Calculated properties

formula & space group & system & method & remark & result & experiment \\
\hline
MoWTe4 & - & two-dimensional crystal & HSEsol & - & conduction band minimum below the vacuum level 3.7 eV & - \\
(110) CdSiBi2 surface & I-42d, #122 & 4.6 Å thin film & GGA-PBEsol & - & conduction band minimum below the vacuum level 4.2 eV & - \\
Al8As3PSb4 & I-4m2, #119 & - & GGA-PBE & - & average electron effective mass 0.13 mₑ & - \\
BaTe2O6 & Cmcm, #63 & - & GGA-PBEsol & - & one-third of the trace of the high-frequency dielectric tensor 4.694; mean long-wavelength refractive index 2.167 & - \\
L10 PtPd & - & - & PET-OMAD-S (machine-learned potential) & - & ΘD (elastic) 249.1 K & - \\
AlGaO3 & R32, #155 & - & PBE+D3(BJ) & - & calculated largest gap near EF 4.028 eV; calculated highest occupied to lowest unoccupied eigenvalue gap 4.028 eV & AlGaO3 (alloy, R-3c): band gap = 6.45 eV (film, XPS energy-loss onset) \\
Rh3Pt5 & I4/mmm, #139 & neutral Pt vacancy (next to 8 Pt and 4 Rh), -0.5% biaxial strain in the (001) plane, 32-atom supercell & r²SCAN & - & N(E) within ~0.4 eV of EF 1.475 states/eV per atom & - \\
(11-20) TiSiC2 surface & R3m, #160 & 6.3 Å thin film & DFT-LDA & doubtful: it includes the strain energy of another functional's geometry & surface energy σ 2.4 J/m² & - \\
Pt2Se3Te & P3m1, #156 & - & PBE+D3(BJ) & - & cell parameter a 3.851 Å; c lattice constant 9.709 Å; ρ 10.05 g/cm3; average nearest-neighbor distance 2.569 Å; mean interlayer d-spacing 9.709 Å & - \\
rock-salt SnSe & Fm-3m, #225 & - & LDA+SOC & - & calculated Eg 0.2 eV & SnSe (Pnma): band gap = 0.88 eV (polycrystal, 95% dense, UV-Vis-NIR reflectance) \\
AgNa3S2 & Ibam, #72 & - & r²SCAN & - & cell parameter a 6.381 Å; b lattice parameter 12.54 Å; c lattice constant 6.858 Å & a = 6.38, b = 12.581, c = 6.896 Å (diffraction, on the paper's own axes) \\
(110) zinc-blende GaN surface & - & 6.4 Å thin film & PBE+D3(BJ) & - & conduction band minimum below the vacuum level 4.2 eV & GaN (wurtzite, P63mc): electron affinity = 4.1 eV (298 K) \\
(001) CrTi2N3 surface & Immm, #71 & 17.5 Å thin film & r²SCAN & - & N(E) within ~0.2 eV of EF 0.320 states/eV per atom; spin polarization around the Fermi energy -7.74 %; largest atomic spin magnetic moment 2.554 μB & - \\
Ru2Co3AgAl6 & P-3m1 & - & GGA-PBE & - & cell parameter a 4.191 Å; c lattice constant 10.32 Å & - \\
cubic MnZrF6 & Fm-3m & - & r²SCAN & - & largest atomic spin magnetic moment 4.634 μB & - \\
GeSi3C3Sn & P3m1, #156 & - & SCAN & - & N(E) within ~0.4 eV of EF 0.112 states/eV per atom & - \\
In2PAs & P-4m2, #115 & - & GGA-PBE & - & cell parameter a 4.292 Å; c lattice constant 6.072 Å & - \\
In4ZnCdO8 & F-43m, #216 & neutral O vacancy (next to 3 In and 1 Zn), 28-atom host supercell, chemical potentials taken from the elemental phases & SevenNet-0 (machine-learned potential) & - & ΔEf 3.8 eV & - \\
(010) Ga3PAsSb surface & Cm, #8 & 8.2 Å thin film & PBE+D3(BJ) & - & conduction band minimum below the vacuum level 3.9 eV & - \\
C15b SnCu4Mg & - & substitutional Ga impurity at the Mg site, 1/4 substitution & GGA-PBEsol & - & N(E) within ~0.4 eV of EF 0.194 states/eV per atom & - \\
Si2CGe & R3m, #160 & substitutional Sb impurity at the Ge site, 1/7 substitution & GGA-PBE & - & N(E) within ~0.4 eV of EF 0.230 states/eV per atom & - \\
(110) NiCoRuGe6 surface & Imm2, #44 & 9.8 Å thin film & GGA-PBEsol & - & surface energy σ 1.0 J/m² & - \\
BiSb3Te6 & Cm, #8 & neutral Sb vacancy (site 2 of 3), 30-atom host supercell, chemical potentials taken from the elemental phases & PET-OMat-S (machine-learned potential) & doubtful: it includes the strain energy of another functional's geometry & ΔEf 0.8 eV & - \\
Sn5Ba & P6/mmm, #191 & - & AM05 & - & N(E) within ~0.4 eV of EF 0.488 states/eV per atom & - \\
(010) baddeleyite-type NbNO surface & P21/c, #14 & 5.0 Å thin film & GGA-PBEsol & - & conduction band minimum below the vacuum level 2.3 eV & - \\
CrNaO2 & C2/m, #12 & substitutional Sr impurity at the Na site, 1/8 substitution & SCAN & - & total magnetic moment per cell 0.999 μB; largest atomic spin magnetic moment 2.912 μB & - \\
As2Se3 & P21/c, #14 & - & HSE06@PBE & - & calculated minimum direct band gap 1.827 eV & As2Se3 (phase not stated): smallest direct gap = 2.0 eV (single crystal, 300 K, optical absorption) \\
(0001) α-Ga2O3 surface & - & 6.7 Å thin film & rev-vdW-DF2 & - & calculated minimum direct band gap 3.073 eV & bulk Ga2O3 (corundum, R-3c): smallest direct gap = 5.32 eV \\
Zn5Mg2O7 & R3m, #160 & - & HSE06@PBE & - & calculated largest gap near EF 2.797 eV; calculated highest occupied to lowest unoccupied eigenvalue gap 2.797 eV & - \\
ZrHfS3Se & - & substitutional P impurity at the S site (site 1 of 3) in a sheet, x_P = 16.7% & GGA-PBE & - & E_vac − EF 6.2 eV & - \\
orthorhombic PdSi & - & - & GGA-PBE & doubtful: it includes the strain energy of another functional's geometry & formation energy per atom -0.5 eV atom⁻¹ & formation enthalpy = -54 kJ/mol, or -0.28 eV/atom \\
BiSbTe3 & - & two-dimensional crystal & HSE06@PBE & - & calculated Eg 1.2 eV & - \\